Computed values

According to Boltzmann equation in the hybrid HSE06, hexagonal NaNbO₂ (#194) (temperature: 300) has a direction-averaged lattice thermal conductivity κ_lat at 300 K from the HSE06 phonon BTE of 31.80 W/m·K, a lowest principal lattice thermal conductivity κ_lat at T = 300 K with the HSE06 hybrid functional of 8.41 W/m·K, a ratio of the largest to the smallest principal lattice thermal conductivity at 300 K calculated with the HSE06 hybrid functional of 5.2, a mean relative phonon linewidth at 300 K (HSE06) of 0.9 % and a coherence fraction κC/κL at 300 K (HSE06, BTE) of 0.41 %.
At the Boltzmann equation in the hybrid HSE06 level, tetragonal Cu₂MgGeTe₄ (#121) (temperature: 300) shows a direction-averaged lattice thermal conductivity κ_lat at 300 K from the HSE06 phonon BTE of 5.63 W/m·K, a lattice thermal conductivity along the least conductive direction at 300 K (BTE, HSE06) of 4.90 W/m·K, a max/min LTC anisotropy at 300 K (DFT-HSE06 + BTE) of 1.22, a mean ratio of phonon linewidth to phonon frequency at 300 K from the Boltzmann equation with HSE06 force constants of 1.35 % and a coherence fraction κC/κL at 300 K (HSE06, BTE) of 1.32 %.
At the Boltzmann equation in the hybrid HSE06 level, rhombohedral Y₃ScO₆ (#148) (temperature: 300) shows a direction-averaged lattice thermal conductivity κ_lat at 300 K from the HSE06 phonon BTE of 12.22 W/m·K, a lowest principal lattice thermal conductivity κ_lat at T = 300 K with the HSE06 hybrid functional of 11.4 W/m·K, a max/min LTC anisotropy at 300 K (DFT-HSE06 + BTE) of 1.11, a mean ratio of phonon linewidth to phonon frequency at 300 K from the Boltzmann equation with HSE06 force constants of 1.50 % and a coherence fraction κC/κL at 300 K (HSE06, BTE) of 4.00 %.
At the Boltzmann equation in the hybrid HSE06 level, calcium metaborate(I) (temperature: 300) shows a direction-averaged lattice thermal conductivity κ_lat at 300 K from the HSE06 phonon BTE of 4.02 W/m·K, a lowest principal lattice thermal conductivity κ_lat at T = 300 K with the HSE06 hybrid functional of 2.02 W/m·K, a ratio of the largest to the smallest principal lattice thermal conductivity at 300 K calculated with the HSE06 hybrid functional of 3.9, a mean relative phonon linewidth at 300 K (HSE06) of 4.0 % and a coherence fraction κC/κL at 300 K (HSE06, BTE) of 11.92 %.
At the Boltzmann equation in the hybrid HSE06 level, trigonal Co₄Al₂O₉ (#165) (temperature: 300) shows a direction-averaged lattice thermal conductivity κ_lat at 300 K from the HSE06 phonon BTE of 53.03 W/m·K, a lowest principal lattice thermal conductivity κ_lat at T = 300 K with the HSE06 hybrid functional of 51.7 W/m·K, a max/min LTC anisotropy at 300 K (DFT-HSE06 + BTE) of 1.08, a mean ratio of phonon linewidth to phonon frequency at 300 K from the Boltzmann equation with HSE06 force constants of 0.37 % and a coherence fraction κC/κL at 300 K (HSE06, BTE) of 0.88 %.
When MgAgSb (I-4c2) is measured, the thermal conductivity is 0.85 W/(m K) (300 K, less the electrons' part, fit to measured lattice thermal conductivity). According to Boltzmann equation in the hybrid HSE06, tetragonal MgAgSb (magnesium silver antimonide) (#120) (temperature: 300) (remark: k-mesh untested) has a direction-averaged lattice thermal conductivity κ_lat at 300 K from the HSE06 phonon BTE of 0.56 W/m·K, a lattice thermal conductivity along the least conductive direction at 300 K (BTE, HSE06) of 0.55 W/m·K and a max/min LTC anisotropy at 300 K (DFT-HSE06 + BTE) of 1.06.
According to Boltzmann equation in the hybrid HSE06, cubic ZnBe₃Se₄ (#215) (temperature: 300) has a direction-averaged lattice thermal conductivity κ_lat at 300 K from the HSE06 phonon BTE of 28.64 W/m·K, a lattice thermal conductivity along the least conductive direction at 300 K (BTE, HSE06) of 28.64 W/m·K, a max/min LTC anisotropy at 300 K (DFT-HSE06 + BTE) of 1.00, a mean ratio of phonon linewidth to phonon frequency at 300 K from the Boltzmann equation with HSE06 force constants of 0.46 % and a coherence fraction κC/κL at 300 K (HSE06, BTE) of 0.63 %.
At the Boltzmann equation in the hybrid HSE06 level, orthorhombic MgBe₂S₃ (#36) (temperature: 300) shows a direction-averaged lattice thermal conductivity κ_lat at 300 K from the HSE06 phonon BTE of 26.03 W/m·K, a lattice thermal conductivity along the least conductive direction at 300 K (BTE, HSE06) of 24.48 W/m·K, a max/min LTC anisotropy at 300 K (DFT-HSE06 + BTE) of 1.11, a mean ratio of phonon linewidth to phonon frequency at 300 K from the Boltzmann equation with HSE06 force constants of 0.61 % and a coherence fraction κC/κL at 300 K (HSE06, BTE) of 0.77 %.
At the Boltzmann equation in the hybrid HSE06 level, SrCaS2 (R-3m) (temperature: 300) shows a direction-averaged lattice thermal conductivity κ_lat at 300 K from the HSE06 phonon BTE of 8.03 W/m·K, a lowest principal lattice thermal conductivity κ_lat at T = 300 K with the HSE06 hybrid functional of 7.10 W/m·K, a max/min LTC anisotropy at 300 K (DFT-HSE06 + BTE) of 1.21, a mean ratio of phonon linewidth to phonon frequency at 300 K from the Boltzmann equation with HSE06 force constants of 1.05 % and a coherence fraction κC/κL at 300 K (HSE06, BTE) of 1.16 %.
According to Boltzmann equation in the hybrid HSE06, Bi5V3O15 (P1) (temperature: 300) has a direction-averaged lattice thermal conductivity κ_lat at 300 K from the HSE06 phonon BTE of 0.99 W/m·K, a lattice thermal conductivity along the least conductive direction at 300 K (BTE, HSE06) of 0.80 W/m·K, a max/min LTC anisotropy at 300 K (DFT-HSE06 + BTE) of 1.59, a mean relative phonon linewidth at 300 K (HSE06) of 5.1 % and a HSE06 coherence fraction κC/(κP + κC) at 300 K of 45 %.
At the Boltzmann equation in the hybrid HSE06 level, orthorhombic Cu₂CdPtO₄ (#65) (temperature: 300) (remark: without scattering by spins, k-mesh untested) shows a direction-averaged lattice thermal conductivity κ_lat at 300 K from the HSE06 phonon BTE of 22.96 W/m·K, a lattice thermal conductivity along the least conductive direction at 300 K (BTE, HSE06) of 16.77 W/m·K and a max/min LTC anisotropy at 300 K (DFT-HSE06 + BTE) of 1.65.
Experimentally, ZnS (phase not stated) has a thermal conductivity of 27 W/(m K) (polycrystal, CVD, multispectral grade). At the Boltzmann equation in the hybrid HSE06 level, 4H-zinc sulphide (temperature: 300) shows a direction-averaged lattice thermal conductivity κ_lat at 300 K from the HSE06 phonon BTE of 30.16 W/m·K, a lowest principal lattice thermal conductivity κ_lat at T = 300 K with the HSE06 hybrid functional of 29.3 W/m·K, a max/min LTC anisotropy at 300 K (DFT-HSE06 + BTE) of 1.05, a mean ratio of phonon linewidth to phonon frequency at 300 K from the Boltzmann equation with HSE06 force constants of 1.90 % and a coherence fraction κC/κL at 300 K (HSE06, BTE) of 1.00 %.
According to Boltzmann equation in the hybrid HSE06, CaCuPt2O6 (Cmmm) (temperature: 300) (remark: without scattering by spins) has a direction-averaged lattice thermal conductivity κ_lat at 300 K from the HSE06 phonon BTE of 45.96 W/m·K, a lattice thermal conductivity along the least conductive direction at 300 K (BTE, HSE06) of 29.14 W/m·K and a max/min LTC anisotropy at 300 K (DFT-HSE06 + BTE) of 2.43.
At the Boltzmann equation in the hybrid HSE06 level, tetragonal LiCu₂VS₄ (#111) (temperature: 300) shows a direction-averaged lattice thermal conductivity κ_lat at 300 K from the HSE06 phonon BTE of 6.44 W/m·K, a lowest principal lattice thermal conductivity κ_lat at T = 300 K with the HSE06 hybrid functional of 3.60 W/m·K, a ratio of the largest to the smallest principal lattice thermal conductivity at 300 K calculated with the HSE06 hybrid functional of 2.2, a mean relative phonon linewidth at 300 K (HSE06) of 2.3 % and a coherence fraction κC/κL at 300 K (HSE06, BTE) of 1.37 %.
According to Boltzmann equation in the hybrid HSE06, tetragonal Ag₂CuAsS₄ (#121) (temperature: 300) has a direction-averaged lattice thermal conductivity κ_lat at 300 K from the HSE06 phonon BTE of 0.77 W/m·K, a lattice thermal conductivity along the least conductive direction at 300 K (BTE, HSE06) of 0.70 W/m·K, a max/min LTC anisotropy at 300 K (DFT-HSE06 + BTE) of 1.16, a mean ratio of phonon linewidth to phonon frequency at 300 K from the Boltzmann equation with HSE06 force constants of 7.30 % and a coherence fraction κC/κL at 300 K (HSE06, BTE) of 20.00 %.
According to Boltzmann equation in the hybrid HSE06, tetragonal VOF (vanadium(III) oxyfluoride) (#87) (temperature: 300) (remark: without scattering by spins, k-mesh untested) has a direction-averaged lattice thermal conductivity κ_lat at 300 K from the HSE06 phonon BTE of 13.43 W/m·K, a lowest principal lattice thermal conductivity κ_lat at T = 300 K with the HSE06 hybrid functional of 7.47 W/m·K and a ratio of the largest to the smallest principal lattice thermal conductivity at 300 K calculated with the HSE06 hybrid functional of 3.4.